Computed values

We ran DFT-HSE06 on BaHgSe2 [Pmc21] (on the r2SCAN+rVV10 structure) and found that its calculated minimum direct band gap is 1.62 eV. Measurements on it find a band gap of 1.56 eV (optical diffuse reflectance spectroscopy).